Calculated properties

Measurements on WS2 (R3m) find an ionisation energy of 5.74 eV (film, 1 layer). Calculations on a two-dimensional crystal of WS₂ (#194) (3-layer-thick film) with PBE yield a valence band maximum below the vacuum level of 5.0 eV. Calculations on a sheet of Ti2N2ClBr (Pmm2) (1 layer) with LDA (remark: doubtful) yield a valence band maximum below the vacuum level of 6.4 eV. Measurements on InSb (F-43m) find an ionisation energy of 4.77 eV. With PBEsol, we obtain for the (10-10) surface of wurtzite InSb (P63mc) (15.9 Å film) a valence band maximum below the vacuum level of 4.5 eV. Experiment gives GaSe (phase not stated) an ionisation energy of 5.4 eV. Calculations on a two-dimensional crystal of 2H beta-GaSe (1-layer) with PBEsol+D3(BJ)+SOC yield a valence band maximum below the vacuum level of 5.8 eV. Calculations on a two-dimensional crystal of ordered GaSe₀.₅S₀.₅ (#164) (3-layer-thick film) with HSEsol (remark: doubtful) yield a valence band maximum below the vacuum level of 6.2 eV. With r2SCAN, we obtain for the (100) surface of ZrSiO4 (I-4m2) (3.7 Å film) a valence band maximum below the vacuum level of 7.7 eV. Calculations on a (0 1 0)-oriented surface of ordered Sn₀.₅Ge₀.₅O₂ (#65) (13.3 Å thick film) with LDA yield a valence band maximum below the vacuum level of 7.8 eV. Experimentally, SnS2 (P-3m1) has an ionisation energy of 6.54 eV. Calculations on a two-dimensional crystal of 1T-SnS₂ (2-layer-thick film) with PBE+D3(BJ) yield a valence band maximum below the vacuum level of 6.7 eV. With PBE+D3(BJ), we obtain for a sheet of MoSTe (Cm) (1 layer) a valence band maximum below the vacuum level of 5.1 eV. With r2SCAN, we obtain for the (11-20) surface of Zn4S3Te (P3m1) (3.9 Å film) a valence band maximum below the vacuum level of 6.2 eV. Calculations on a sheet of BiSbTe3 with PBEsol yield a valence band maximum below the vacuum level of 5.1 eV. In the lab, BaTe (cubic, Fm-3m) shows an ionisation energy of 4.8 eV (298 K, photoelectric threshold). Calculations on a (1 1 0)-oriented surface of NaCl-type BaTe (12.5 Å thick film) with HSE06@PBE yield a valence band maximum below the vacuum level of 4.3 eV. With PBE, we obtain for a (112̄0)-oriented surface of Cd₂HgS₂Se (#156) (4.3 Å thick film) a valence band maximum below the vacuum level of 5.8 eV. With optB86b-vdW, we obtain for a (0 1 0)-oriented surface of ordered Si₀.₂₅Ge₀.₇₅ (#44) (H-capped slab of thickness 19.6 Å) a valence band maximum below the vacuum level of 4.4 eV. With HSE06, we obtain for a (0 1 0)-oriented surface of pseudobrookite MgTi₂O₅ (9.8 Å thick film) a valence band maximum below the vacuum level of 8.7 eV. With LDA, we obtain for a (0 0 1)-oriented surface of ordered GaP₀.₅As₀.₅ (#12) (6.7 Å thick film) a valence band maximum below the vacuum level of 5.1 eV. With PBEsol, we obtain for a (112̄0)-oriented surface of MgTiNi₂Bi₂ (#160) (8.6 Å thick film) a valence band maximum below the vacuum level of 4.2 eV. In the lab, SiO2 (amorphous) shows an ionisation energy of 9.4 eV. With PBE, we obtain for a (1 1 0)-oriented surface of orthorhombic tridymite (SiO₂) (#20) (13.2 Å thick film) a valence band maximum below the vacuum level of 6.5 eV. With TPSS, we obtain for the (0001) surface of alpha-quartz GeO2 (P3221) (7.6 Å film) a valence band maximum below the vacuum level of 8.2 eV. With r2SCAN, we obtain for the (11-20) surface of wurtzite MgTe (P63mc) (20.5 Å film) a valence band maximum below the vacuum level of 6.2 eV. Measurements on Bi2O2Se (I4/mmm) find an ionisation energy of 5.1 eV (n-type, valence band level). With LDA, we obtain for a (1 0 1)-oriented surface of Bi₂O₂Se (#139) (3.7 Å thick film) a valence band maximum below the vacuum level of 5.2 eV. Calculations on a neutral S monovacancy (site 3 of 6) in a sheet of Bi₃SbS₆ (30 atoms per supercell) with PBE0@PBE (remark: doubtful) yield a valence band maximum below the vacuum level of 5.8 eV. With HSE03, we obtain for a (112̄0)-oriented surface of ordered Ga₀.₂Al₀.₈P (#160) (5.8 Å thick film) a valence band maximum below the vacuum level of 5.9 eV. Calculations on a (1 0 0)-oriented surface of ordered Hf₀.₅Ti₀.₅O₂ (#31) (3.9 Å thick film) with PBE yield a valence band maximum below the vacuum level of 7.4 eV. With PBE, we obtain for a (0 1 0)-oriented surface of wurtzite-derived MgGeN₂ (6.7 Å thick film) a valence band maximum below the vacuum level of 5.4 eV. With RPBE, we obtain for a (0 1 0)-oriented surface of YScN₂ (#12) (5.0 Å thick film) a valence band maximum below the vacuum level of 2.4 eV. Calculations on a (1 1 0)-oriented surface of chalcopyrite AgGaS₂ (10.0 Å thick film) with PBEsol yield a valence band maximum below the vacuum level of 6.0 eV. With PBE+D3(BJ), we obtain for a two-dimensional crystal of BiSb₃Se₂Te₄ (#6) (1-layer) (remark: doubtful) a valence band maximum below the vacuum level of 5.0 eV. With HSE06@PBE, we obtain for a (112̄0)-oriented surface of NaBiS₂ (#166) (4.0 Å thick film) a valence band maximum below the vacuum level of 5.4 eV. Calculations on the (110) surface of β-Y2Si2O7 (C2/m) (5.4 Å film) with HSE06@PBE yield a valence band maximum below the vacuum level of 7.4 eV. With PBE0@PBE, we obtain for a two-dimensional crystal of WSSe (#164) (2-layer-thick film) a valence band maximum below the vacuum level of 5.1 eV. Calculations on a (0 0 1)-oriented surface of cotunnite-type ZrO₂ (#62) (12.9 Å thick film) with PBE0@PBE yield a valence band maximum below the vacuum level of 9.2 eV.